1. I-AuBr, (110) in-plane biaxial strain of +2%: PBE+D3(BJ) lattice constant a 6.986 Å, unit-cell parameter c 9.254 Å, ρ 8.155 g/cc, mean nearest-neighbour distance 2.436 Å, minimum first-shell coordination distance d_min of Br 2.436 Å, distance from bromine to the furthest atom in its first coordination sphere 2.436 Å; vs experiment: unstrained AuBr (I41/amd): a = 6.94, c = 9.252 Å (diffraction); unstrained AuBr (phase not stated): density 7.9 g/cm³
2. C1 Mo4 N5 Ta2 in P3m1: r2SCAN meta-GGA lattice constant a 2.889 Å, unit-cell parameter c 17.23 Å, ρ 11.04 g/cc, mean nearest-neighbour distance 2.186 Å
3. Al1 B7 N8 in P6̄m2: PBE+D3(BJ) lattice constant a 5.185 Å, unit-cell parameter c 6.664 Å, ρ 2.298 g/cc, mean nearest-neighbour distance 1.475 Å
4. Co2Ni2SiGe in P3m1: DFT (PBEsol) lattice constant a 3.904 Å, unit-cell parameter c 4.930 Å, ρ 8.576 g/cc, mean nearest-neighbour distance 2.318 Å